First-principles data

lithium hydride in Fm-3m, #225 / LDA / Poisson's ratio (Hill average): 0.069 / longitudinal speed of sound in a polycrystal: 10.96 km/s / transverse speed of sound in a polycrystal: 7.455 km/s / elastic Debye temperature: 1238 K [experiment: Poisson's ratio = 0.089 (polycrystal, 298 K, 7Li isotope, Voigt average of single-crystal constants, ultrasound), longitudinal speed of sound = 10.67 km/s (polycrystal, 298 K, 6Li isotope, ultrasound), transverse speed of sound = 6.83 km/s (polycrystal, 298 K, 7Li isotope, Voigt average of single-crystal constants, ultrasound), Debye temperature = 1135 K (from elastic constants, from ultrasonic elastic constants)]
WZnGa2 in I-4m2 / BEEF-vdW / Poisson's ratio (Hill average): 0.240 / longitudinal speed of sound in a polycrystal: 4.950 km/s / transverse speed of sound in a polycrystal: 2.895 km/s / elastic Debye temperature: 386.0 K
cubic double perovskite barium zinc tungstate / PBEsol / Poisson's ratio (Hill average): 0.309 / longitudinal speed of sound in a polycrystal: 5.398 km/s / transverse speed of sound in a polycrystal: 2.837 km/s / elastic Debye temperature: 399.3 K
Fe1 In1 La3 in Pm-3m, #221 / r2SCAN / Poisson's ratio (Hill average): 0.293 / longitudinal speed of sound in a polycrystal: 3.486 km/s / transverse speed of sound in a polycrystal: 1.887 km/s / elastic Debye temperature: 204.2 K
AgCdF3 in Pm-3m / PBEsol / Poisson's ratio (Hill average): 0.418
K2ScRuO6 in Fm-3m / PBEsol / Poisson's ratio (Hill average): 0.252 / longitudinal speed of sound in a polycrystal: 7.758 km/s / transverse speed of sound in a polycrystal: 4.466 km/s / elastic Debye temperature: 637.5 K
F3 In1 Ta1 in Pm-3m, #221 / MACE-MPA-0 (machine-learned potential) / Poisson's ratio (Hill average): 0.440
delta-niobium mononitride, using the HfN cell parameters / HSE06 / Poisson's ratio (Hill average): 0.293 / longitudinal speed of sound in a polycrystal: 6.888 km/s / transverse speed of sound in a polycrystal: 3.724 km/s / elastic Debye temperature: 547.4 K [experiment: unstrained NbN (Fm-3m): Poisson's ratio = 0.26 (sound velocity), Debye temperature = 363 K (calorimetric, heat capacity); unstrained NbN (hexagonal epsilon-NbN, P63/mmc): longitudinal speed of sound = 8.77 km/s (ceramic, 300 K, ultrasonic interferometry), transverse speed of sound = 4.91 km/s (ceramic, 300 K, ultrasonic interferometry)]
MgZrCd in P4/nmm / HSE06 (remark: doubtful) / Poisson's ratio (Hill average): 0.276 / transverse speed of sound in a polycrystal: 2.396 km/s / elastic Debye temperature: 284.1 K
Fe1 Ni3 in P63/mmc, #194 / HSE06 / Poisson's ratio (Hill average): 0.394 / longitudinal speed of sound in a polycrystal: 5.085 km/s / transverse speed of sound in a polycrystal: 2.126 km/s / elastic Debye temperature: 319.8 K [experiment: Fe1 Ni3 (phase not stated): Debye temperature = 400 K (calorimetric, approximate value, specific heat)]
W3Pt in Pm-3n / PBEsol / Poisson's ratio (Hill average): 0.345 / longitudinal speed of sound in a polycrystal: 4.836 km/s / transverse speed of sound in a polycrystal: 2.350 km/s / elastic Debye temperature: 315.3 K
Al1 Nb1 Rh4 in F-43m, #216, using the NbCo4Al cell parameters / HSE06 / Poisson's ratio (Hill average): 0.367 / longitudinal speed of sound in a polycrystal: 8.533 km/s / transverse speed of sound in a polycrystal: 3.915 km/s / elastic Debye temperature: 578.5 K
C1 Ca2 in Fm-3m, #225 / PBEsol / Poisson's ratio (Hill average): 0.274 / longitudinal speed of sound in a polycrystal: 6.206 km/s / transverse speed of sound in a polycrystal: 3.463 km/s / elastic Debye temperature: 422.6 K
IrO2 in Pa-3 / r2SCAN / Poisson's ratio (Hill average): 0.293 / longitudinal speed of sound in a polycrystal: 6.468 km/s / transverse speed of sound in a polycrystal: 3.501 km/s / elastic Debye temperature: 545.7 K
ZrMnCoSn in F-43m / r2SCAN / Poisson's ratio (Hill average): 0.252 / longitudinal speed of sound in a polycrystal: 5.980 km/s / transverse speed of sound in a polycrystal: 3.445 km/s / elastic Debye temperature: 460.4 K
Ca1 Pd1 Sn1 in P21/c, #14 / r2SCAN / Poisson's ratio (Hill average): 0.380 / longitudinal speed of sound in a polycrystal: 3.390 km/s / transverse speed of sound in a polycrystal: 1.493 km/s / elastic Debye temperature: 173.0 K